Cr2Ti, thin film exposing the (10-10) face, about 8 Å thick, with Fe for the outermost Cr / r2SCAN (remark: doubtful) / magnetic moment per atom 0.22 μB per atom
FeAs, (001) film, about 9 Å thick, with P for the outermost As / PBEsol / magnetic moment per atom 0.44 μB per atom
Ba3IrO7 (space group P4/mbm), (100)-oriented surface, 3.9 Å film / r2SCAN (remark: doubtful) / magnetic moment per atom 0.09 μB per atom
Fe5GaTi4 (space group P4/mmm), (101)-oriented surface, 11.4 Å film / PBEsol / magnetic moment per atom 0.24 μB per atom
La2NiO6Ti (space group R-3), (11-20)-oriented surface, 8.3 Å film / r2SCAN (remark: not the ground state) / magnetic moment per atom 0.20 μB per atom
Co4Zn (space group I4/m) / r2SCAN+SOC / magnetic moment per atom 1.38 μB per atom
C2HfTi, thin film exposing the (100) face, about 10 Å thick ({110} on the underlying cubic axes), with Cr for the outermost Ti / HSE06 / magnetic moment per atom 0.16 μB per atom
MnS4Ti (space group P2/m), 2D form, 1 layer / HSE06 / magnetic moment per atom 0.50 μB per atom
KNaO5SmTa (space group P4/nmm), (100)-oriented surface, 5.7 Å film / PBEsol / magnetic moment per atom 0.56 μB per atom
Se4Ta2Ti (space group C2/m), (010)-oriented surface, 8.5 Å film / r2SCAN / magnetic moment per atom 0.23 μB per atom
Co5NiRh (space group Cm) / PBEsol / magnetic moment per atom 1.35 μB per atom
CrIr (space group P4/mmm), (110)-oriented surface, 9.3 Å film / r2SCAN (remark: doubtful: the cells may be in different spin or electronic states, so their differences needn't come from the stated change) / magnetic moment per atom 1.33 μB per atom
BW, thin film exposing the (100) face, about 10 Å thick, with Fe for the outermost W / r2SCAN / magnetic moment per atom 0.38 μB per atom
MnNiSe4 (space group C2/m) / GAM / magnetic moment per atom 0.48 μB per atom
Cu8V (space group I4/mmm) / r2SCAN+D3(BJ)-ATM (remark: not the ground state) / magnetic moment per atom 0.31 μB per atom
AgGd2Zn (space group P4/mmm), (110)-oriented surface, 7.6 Å film / BEEF-vdW / magnetic moment per atom 3.65 μB per atom
CmCl3 (space group P6_3/m), (10-10)-oriented surface, 12.7 Å film / PBEsol+U / magnetic moment per atom 1.75 μB per atom
BiCoCuIn (space group Pmc2_1), (110)-oriented surface, 16.1 Å film / PBEsol / magnetic moment per atom 0.16 μB per atom
CrMoN4Ti2 (space group P3m1), (11-20)-oriented surface, 5.6 Å film / HSE06 / magnetic moment per atom 0.25 μB per atom
CoNi4 (space group C2/m), (100) surface, 7.1 Å film / PBEsol / magnetic moment per atom 0.86 μB per atom
Ca2CuF8 (space group C2/m), (100)-oriented surface, 4.4 Å film / r2SCAN / magnetic moment per atom 0.09 μB per atom
Ce4CuGa6Pd8Pt (space group I-42m) / PBEsol / magnetic moment per atom 0.11 μB per atom
Al3Ir2Mn (space group P4/mmm), (110)-oriented surface, 8.3 Å film / r2SCAN / magnetic moment per atom 0.63 μB per atom
MnAu4Ag (space group P4/mmm), (101) surface, 12.5 Å film / WC (remark: not the ground state) / magnetic moment per atom 0.72 μB per atom
Mn2Pd4InBi (space group C2/m) / r2SCAN / magnetic moment per atom 1.14 μB per atom
BrCsFeI2 (space group C2/m) / SCAN+rVV10 / magnetic moment per atom 0.80 μB per atom
BaCoCuF6 (space group C2) / HISS / magnetic moment per atom 0.44 μB per atom
TiVO4 (space group Pmc21) / BEEF-vdW / magnetic moment per atom 0.17 μB per atom
MnPRb (space group P4/nmm), (100)-oriented surface, 13.4 Å film / HSE06 / magnetic moment per atom 1.22 μB per atom
Mn2CuCoSe4 (space group P-42m) / rSCAN / magnetic moment per atom 1.25 μB per atom
CoRhRu (space group Pmm2) / optPBE-vdW / magnetic moment per atom 0.38 μB per atom
hexagonal Laves phase Fe2Hf / r2SCAN / magnetic moment per atom 1.23 μB per atom [expt.: Fe2Hf (Fd-3m): saturation moment per atom = 1.12 μB (4.2 K, saturation magnetization)]